Computed values

Calculations on Ca2ZnGe3H2 (Pm) (+1.6% biaxial strain in the (100) plane) with DFT (PBEsol) yield a volume per atom of 17.8 Å³ per atom. Calculations on Ta2NbSi6 (C222) (-2% biaxial strain in the (001) plane) with DFT (PBE) yield a volume per atom of 14.2 Å³ per atom. Calculations on Sr3Co8C6 (Fmmm) with DFT (PBE) yield a volume per atom of 11.2 Å³ per atom. With PET-MAD-S 1.6 (machine-learned potential), we obtain for hafnium indium carbide MAX phase (+3% biaxial strain in the (0001) plane) a volume per atom of 18.3 Å³ per atom. With SevenNet-l3i5 (machine-learned potential), we obtain for Mg2ZrSnO6 (P4/mmm) a volume per atom of 13.6 Å³ per atom. Calculations on Zn6PAs3 (R-3m) with DFT (PBE) yield a volume per atom of 20.7 Å³ per atom. Calculations on MgHfH3 (Cmcm) with DFT (PBEsol) yield a volume per atom of 10.0 Å³ per atom. Calculations on SnGeSi4 (P-1) (-1% uniaxial strain along [010]) with MACE-MPA-0 (machine-learned potential) yield a volume per atom of 22.9 Å³ per atom. With BLYP, we obtain for KBiHf2O6 (Pmm2) (at 10 GPa) a volume per atom of 13.9 Å³ per atom. With Stillinger-Weber (force field), we obtain for 8H-zinc sulphide a volume per atom of 19.7 Å³ per atom. When it is measured, the volume is 19.71 Å³/atom (8-layer polytype, diffraction). Calculations on rock-salt NaBr (Fm-3m) (+1% uniaxial strain along [001]) with SevenNet-0 (machine-learned potential) yield a volume per atom of 27.6 Å³ per atom. As measured, unstrained NaBr (Fm-3m) has a volume of 26.64 Å³/atom (diffraction). With rVV10, we obtain for Hg8WSSe6 (P3m1) a volume per atom of 31.3 Å³ per atom. With DFT (PBE), we obtain for GaAlP2 (P3m1) a volume per atom of 20.9 Å³ per atom. With r2SCAN meta-GGA, we obtain for ZrSi2O6 (C222) (+3.6% biaxial strain in the (001) plane) a volume per atom of 17.4 Å³ per atom. Calculations on Ba3HfTi2O9 (Cmm2) with r2SCAN meta-GGA yield a volume per atom of 13.5 Å³ per atom. Calculations on niobium monoxide (NbO) (Pm-3m) with r²SCAN+rVV10 yield a volume per atom of 12.4 Å³ per atom. Experiment gives it a volume of 12.44 Å³/atom (diffraction). Calculations on c-hafnium(IV) nitride with PET-MAD-S 1.6 (machine-learned potential) yield a volume per atom of 10.8 Å³ per atom. When it is measured, the volume is 10.75 Å³/atom (diffraction). Calculations on NiBr2 (P-3m1) (started as octahedral (1T)) with DFT-LDA yield a volume per atom of 21.7 Å³ per atom. Experimentally, NiBr2 (R-3m) has a volume of 24.21 Å³/atom (diffraction). Calculations on TiW (Pm-3m) with MACE-MPA-0 (machine-learned potential) yield a volume per atom of 15.9 Å³ per atom. With PET-OMAD-S (machine-learned potential), we obtain for WSiC2 (Pmn21) (+1.5% biaxial strain in the (010) plane) a volume per atom of 11.7 Å³ per atom. With DFT (PBE), we obtain for V2Fe3C2 (C2/c) a volume per atom of 9.5 Å³ per atom. Calculations on fluorite-type SnO2 (Fm-3m) with DFT (PBE) yield a volume per atom of 11.2 Å³ per atom. In the lab, SnO2 (P42/mnm) shows a volume of 11.91 Å³/atom (diffraction). With optB88-vdW, we obtain for TaMoSe2Te2 (P-6m2) (-2.4% uniaxial strain along [1-100]) a volume per atom of 24.6 Å³ per atom. With rigid-ion Morse (force field), we obtain for SrAl2TiO6 (R32) (at 5 GPa) a volume per atom of 10.3 Å³ per atom.